DFT results

a fit to the RPA's screening (on r2SCAN's bands) run on Hf2TiGeO8 (space group I-4) finished: inverse range of the screening = 1.51 Å⁻¹
r2SCAN+rVV10 run on Pb2TeSe (space group R-3m) finished: magnetic moment = 0.00 μB per atom
r2SCAN+U, averaged at 300 K run on Cr2O3 (space group Ia-3) finished: mean hole mass = 6.20 mₑ
r2SCAN+rVV10 run on Cu2SiSe3 (space group Cc) finished: lowest optical vibration at Γ = 52 cm⁻¹, highest vibration at Γ, with the longitudinal shift = 449 cm⁻¹
DFT-HSE06 run on InCrF4 (space group P4/mmm) finished: calculated band gap = 3.99 eV
DFT-r2SCAN run on La2NICl2 (space group Ima2) finished: density = 4.94 g/cm³, energy above competing phases = 5 meV/atom, cohesive energy = 5.07 eV/atom
DFT-r2SCAN run on nickel beryllium hydride (Ni5Be2H2) (space group I4/mmm) finished: density = 7.44 g/cm³, energy above competing phases = 7 meV/atom, cohesive energy = 4.15 eV/atom, states at Fermi level = 0.36 per eV per atom
DFT-r2SCAN run on C54 TiGe2 (space group Fddd) finished: share of sunlight that a flat surface absorbs = 43 %, plasmonic quality −ε1/ε2 at 300 nm = 0.13, reflectance at 300 nm = 53 %, transmittance of daylight through a film 10 nm thick = 20 %, contrast of the reflectance between polarisations at 300 nm = 19 points, ratio of the second-greatest to the greatest of the three principal plasma energies = 0.97
DFT-r2SCAN run on lithium copper hafnium sulfide (LiCuHfS3) (space group Cmc21) finished: electron mass in the lightest direction = 0.32 mₑ, electron mass in the heaviest direction = 4.06 mₑ, density-of-states mass of the electrons = 1.71 mₑ, electrons' distance to the next band at their edge = 0.21 eV, electrons' least distance to the next band, among the states near their edge = 0.00 eV, hole mass in the lightest direction = 0.61 mₑ
a learned potential, quasi-harmonic to first order, on a structure that the potential relaxed and DFT didn't run on NdGdO3 (space group P3m1) finished: mean linear thermal expansion at 300 K by a learned potential = 11.0 10⁻⁶/K, mean linear thermal expansion from 300 to 1000 K by a learned potential = 12.1 10⁻⁶/K, mean Grüneisen parameter at 300 K by a learned potential = 1.81, thermal pressure coefficient at 300 K by a learned potential = 4.33 MPa/K, thermal expansion along a at 300 K by a learned potential = 9.0 10⁻⁶/K, thermal expansion along b at 300 K by a learned potential = 9.0 10⁻⁶/K
DFT-r2SCAN run on cesium copper hydride (CsCuH2) (space group C2/c) finished: density = 4.23 g/cm³, energy above competing phases = -41 meV/atom, cohesive energy = 2.52 eV/atom
r2SCAN+rVV10 run on PbIn2Se4 (space group Cccm) finished: magnetic moment = 0.00 μB per atom
r2SCAN+rVV10 run on strontium zinc antimonide (SrZnSb2) (space group P21/m) finished: magnetic moment = 0.00 μB per atom
rev-vdW-DF2 run on GeMo2Te5 (space group P3m1) finished: formation energy = -0.15 eV per atom
DFT-r2SCAN run on Dy-Pd-Sn compound DyPdSn (space group Pnma) finished: density = 9.79 g/cm³, energy above competing phases = 8 meV/atom, states at Fermi level = 0.41 per eV per atom
r2SCAN, of the electrons alone, at long wavelengths run on potassium sodium silver bromide (KNa2AgBr4) (space group P4/mmm) finished: birefringence = 0.003, refractive index = 1.806
DFT-HSE06 run on potassium sodium thallium telluride (KNaTl2Te4) (space group I422) finished: calculated band gap = 0.39 eV
r2SCAN+rVV10 run on rubidium chloride (RbCl3) (space group R-3m) finished: calculated least direct gap = 2.92 eV
DFT-r2SCAN run on TaTc (space group Pm-3m) finished: phonon-limited resistivity at 300 K = 3.8 μΩ cm
G₀W₀@r2SCAN (with r2SCAN's spin-orbit coupling added) run on radium tungsten oxide (Ra2WO5) (space group Pna21) finished: calculated least direct gap by G0W0 with spin-orbit coupling = 4.89 eV, calculated excess of the least direct gap over the band gap by G0W0 with spin-orbit coupling = 0.11 eV
r2SCAN+D4 run on CdI2-type GeS2 finished: volume = 19.9 Å³ per atom; vs lab value: GeS2 (I-42d): volume = 22.88 Å³/atom (diffraction)
r2SCAN+rVV10 run on Ba3GeO (space group Pm-3m) finished: density = 5.45 g/cm³, energy above competing phases = 35 meV/atom, cohesive energy = 4.25 eV/atom, states at Fermi level = 0.02 per eV per atom
r2SCAN, from the Fermi surface run on iron palladium hydride (FePd3H) (space group Pm-3m) finished: mean plasma frequency = 2.65 eV
DFT-PBEsol run on lithium nickel iridium hydride (LiNiIrH7) (space group R3m) finished: calculated band gap = 0.00 eV
r2SCAN+rVV10 run on Mg2Os(CN)6 (space group P-31m) finished: volume = 13.8 Å³ per atom
DFT-PBE run on BaSbSe2I (space group Cmcm) finished: magnetic moment = 0.00 μB per atom
DFT-r2SCAN run on Mg-Rh-Al compound Mg2Rh3Al2 (space group R-3m) finished: density = 6.19 g/cm³, energy above competing phases = 166 meV/atom, cohesive energy = 4.56 eV/atom, states at Fermi level = 0.37 per eV per atom
r2SCAN with spin-orbit coupling run on gallium tin tantalum oxide (GaSn2TaO8) (space group P2) finished: band gap with spin-orbit coupling in r2SCAN = 3.42 eV
PET-MAD, in a cluster expansion on structures that the potential relaxed and DFT didn't run on Sc-Mg-Cu compound ScMgCu4 (space group F-43m), pair: Mg Sc finished: disordering temperature by a learned potential's cluster expansion = 1847 K, temperature of full disorder by a learned potential's cluster expansion = 2029 K, share of antisites at 1000 K by a learned potential's cluster expansion = 1.2 %, ordering energy by a learned potential's cluster expansion = 32 meV per atom
DFT-r2SCAN run on V3CAs(010) slab (space group Cmcm) finished: surface energy = 1.67 J/m²
DD-r2SCANH run on potassium chloride (KCl3) (space group P21) finished: calculated band gap = 5.42 eV
r2SCAN, Reuss's bound at 300 K run on rubidium lanthanum oxide (RbLaO2) (space group R-3m) finished: Reuss bulk modulus at 300 K by r2SCAN = 65 GPa